Within SevenNet-l3i5 (machine-learned potential), Co2FeNi [Pmm2] is found to have an atomic volume of 11 Å³ per atom.
ScNbC₂(112̄0) [P6₃/mmc] (4.8 Å thick) was studied in BLYP, where its WF equals 2.8 eV.
Within DFT-PBEsol, TaSnSe₂(112̄0) [P6̄m2] (6.8 Å thick) is found to have a calculated VBM–CBM gap of 0.0 eV.
LiCaAs [P4/nmm] was studied in DFT-r2SCAN, where its direction-averaged hole mass mh (harmonic mean) equals 0.361 m_e.
Within DFT-r2SCAN, InAlPSb [Cc] is found to have a calculated VBM–CBM gap of 1.4 eV.
The point defect Zn_Si in Cu₅Si [Cm] (1 in every 6 substituted) was studied in DFT-r2SCAN, where its energy of substitution equals -0.2 eV.
karelianite (V₂O₃) was studied in SevenNet-l3i5 (machine-learned potential), where its atomic volume equals 11 Å³ per atom. In the lab, it shows a volume of 9.88 Å³/atom (diffraction).
The point defect S_Te (6-fold site) in Nb₃Te₄ [P6₃/m] (1 in every 16 substituted) was studied in AM05 (remark: doubtful: it includes the strain energy of another functional's geometry), where its energy of substitution equals -0.9 eV.
Within GW (G0W0 from r2SCAN), the neutral point defect Sᵢ in Mg₂Cd₃SSe₄ [Cm] (30-atom supercell) is found to have a calculated largest energy gap near the Fermi level of 2.317 eV and a calculated electronic gap between occupied and empty levels of 2.317 eV.
Within DFT-r2SCAN, AgCuAu₂Sn₂(110) [Cmme] (8.0 Å thick) is found to have a density of states within about 0.2 eV of the Fermi energy of 0.381 states/eV per atom.
Within BEEF-vdW, the neutral point defect Pt_Sc in ScPt₅P [P4/mmm] (supercell size: 28 atoms, reference: pure elements) is found to have an energy of formation of 4.8 eV.
Within DFT-HSE06, a neutral Mn vacancy in Cu2MnSiS4 [I-42m] (32-atom cell, from the pure elements) (remark: doubtful: it includes the strain energy of another functional's geometry) is found to have an energy of formation of 3.8 eV.